HSE06@PBE predicts that α-silicon nitride has a calculated VBM–CBM gap of 6.10 eV. Measurements on Si3N4 (P31c) find an optical gap of 5.6 eV (powder, diffuse reflectance edge).
GW (G0W0 from PBE) gives h-BN [P63/mmc] (-1% biaxial strain in the (0001) plane) a calculated VBM–CBM gap of 5.23 eV. In the lab, unstrained BN (hexagonal (h-BN), P63/mmc) shows a band gap of 5.8 eV (reflection).
PBE0 gives HgZnSe$_2$ [P3m1, no. 156] a calculated VBM–CBM gap of 1.51 eV.
mBJ gives ilmenite silver antimonate a calculated VBM–CBM gap of 1.36 eV. Experiment gives it an optical gap of 2.5 eV (at room temperature, by spectroscopic ellipsometry, on a pressed pellet).
HSE06@PBE gives ZnSe [P63mc] (on the lattice of ZnS) a calculated VBM–CBM gap of 3.20 eV. Experimentally, unstrained ZnSe (zincblende, F-43m) has a band gap of 2.67 eV.
GGA-PBE gives Ba2HfTiO6 [P4/mmm] (remark: doubtful: the cells may differ in a second way, such as a distortion that only some of them made, so their differences needn't come from the stated change) a calculated VBM–CBM gap of 2.35 eV. As measured, BaHf0.5Ti0.5O3 (alloy, amorphous) has an optical gap of 4.6 eV (film, spectroscopic ellipsometry).
r2SCAN+D3(BJ) predicts that alpha-rhodium(III) oxide (under biaxial strain of +1% in the (0001) plane) has a calculated VBM–CBM gap of 0.89 eV. Experiment gives unstrained Rh2O3 (corundum, R-3c) an optical gap of 1.22 eV (298 K, indirect, reflectance).
PBEsol0 gives mercury telluride [F-43m, no. 216] a calculated VBM–CBM gap of 0.50 eV. Experiment gives it a band gap of 0.0 eV (zincblende, 298 K, zero-gap, direct).